Calculated properties

We ran LDA on rhombohedral Al2AsIn3P4(11-20) (R3m) (slab thickness = 6.1 Å) and found that its ionization potential is 5.56 eV.
When cubic rubidium hexafluorosilicate(110) (Fm-3m) (slab thickness = 6.1 Å) is calculated with r²SCAN, the ionization potential is 8.46 eV.
We ran r²SCAN on tetragonal As4In5Sb(100) (I-4m2) (slab thickness = 8.8 Å) and found that its ionization potential is 4.94 eV.
We ran PW91 on the (110) surface of HfTiO4 (I41md) (9.4 Å film) and found that its ionization potential is 7.67 eV.
We ran PBE on the (11-20) surface of Pb2SSe (R-3m) (4.3 Å film) and found that its ionization potential is 4.82 eV.
When orthorhombic S2SeZn3(010) (Imm2) (slab thickness = 17.3 Å) is calculated with optB88-vdW, the ionization potential is 5.95 eV.
We ran PBEsol on a (111) film of Mg2Si (about 15 Å thick, with Be for the outermost Mg) and found that its ionization potential is 4.80 eV.
When trigonal HgSSeZn(11-20) (P3m1) (slab thickness = 8.1 Å) is calculated with LAK, the ionization potential is 6.16 eV.
We ran r²SCAN on orthorhombic Si5Sn(010) (Imm2) (17.8 Å layer with hydrogen surface passivation) and found that its ionization potential is 4.37 eV.
We ran rev-vdW-DF2 on an isolated sheet of monoclinic GeSe2Sn (P21/m) (2L) and found that its ionization potential is 4.87 eV.
When orthorhombic SeTe4Zn5(100) (Imm2) (slab thickness = 6.4 Å) is calculated with PBE+D3, the ionization potential is 5.19 eV.
We ran r²SCAN on rhombohedral gallium(III) sulfide(11-20) (R-3) (slab thickness = 9.3 Å) (remark: doubtful: the cells may differ in a second way, such as a distortion that only some of them made, so their differences needn't come from the stated change) and found that its ionization potential is 6.57 eV.
We ran LDA on beta-AlGaO3(001) (slab thickness = 16.5 Å) and found that its ionization potential is 7.11 eV.
When indium antimonide(110) (slab thickness = 18.4 Å) is calculated with PBEsol, the ionization potential is 4.51 eV. Experiment gives it an ionisation energy of 4.77 eV (single crystal, (110) face, 300 K, p-type, 5e14 cm-3, photoelectric emission).
When an isolated sheet of rhombohedral In2SeTe (R3m) (2L) is calculated with HSE06@PBE (remark: doubtful), the ionization potential is 5.36 eV.
When the (110) surface of chalcopyrite AgGaS2 (I-42d) (6.1 Å film) is calculated with PBE, the ionization potential is 6.00 eV.
When orthorhombic strontium iodide(100) (Pnma) (slab thickness = 12.6 Å) is calculated with HSE06@PBE, the ionization potential is 6.94 eV.
When orthorhombic GeO4Si(100) (Pmn21) (slab thickness = 8.4 Å) is calculated with PBEsol, the ionization potential is 6.88 eV.
We ran PBE on a sheet of GeBi2Te4 and found that its ionization potential is 5.20 eV.
When NaCl-type calcium selenide(001) (slab thickness = 8.9 Å) is calculated with PBE, the ionization potential is 4.78 eV.
We ran PBE on tetragonal ClCsITl(110) (P4mm) (slab thickness = 3.5 Å) and found that its ionization potential is 4.95 eV.
When the (11-20) surface of LiGaTe2 (R3m) (8.7 Å film) is calculated with RPBE, the ionization potential is 5.08 eV.
When the (110) surface of zinc-blende GaAs (F-43m) (10.1 Å film) is calculated with HSE06@PBE, the ionization potential is 5.27 eV. In the lab, the (110) surface of GaAs (F-43m) shows an ionisation energy of 5.47 eV ((110) face).
When rhombohedral Al2PSb(11-20) (R3m) (slab thickness = 8.2 Å) is calculated with HSE06@PBE, the ionization potential is 5.44 eV.
When trigonal Al2NP(11-20) (P3m1) (slab thickness = 10.5 Å) is calculated with HSE06, the ionization potential is 5.50 eV.
We ran HSE06 on the (010) surface of In3PAs2 (Imm2) (19.0 Å film) and found that its ionization potential is 5.28 eV.
When trigonal calcium zirconate(11-20) (P3m1) (slab thickness = 7.1 Å) is calculated with LDA, the ionization potential is 4.84 eV.
We ran r²SCAN on a film with its surfaces parallel to the (110) planes of aluminum arsenide (t ≈ 8 Å, outermost As atoms replaced with Sb) and found that its ionization potential is 4.96 eV.
We ran HSE06 on an isolated sheet of germanium selenide and found that its ionization potential is 4.78 eV.
When orthorhombic O4SnTi(010) (Cmmm) (slab thickness = 10.1 Å) is calculated with rev-vdW-DF2, the ionization potential is 7.35 eV.
We ran PBEsol on a film with its surfaces parallel to the (11-20) planes of AlAs2B (film thickness ~9 Å, {110}-oriented with respect to the parent cubic axes, Sb in place of the outermost As) and found that its ionization potential is 4.78 eV.
When the (11-20) surface of Al4P2AsSb (R3m) (10.1 Å film) is calculated with LDA, the ionization potential is 5.20 eV.